Simulation summary

Ta2CoO6 [P42/mnm] by derived from a Pourbaix diagram (r2SCAN+U, with tabulated energies of ions and oxides) → max. ΔG_pbx per Co atom (pH 0, 1.23 to 1.8 V) 0.66 eV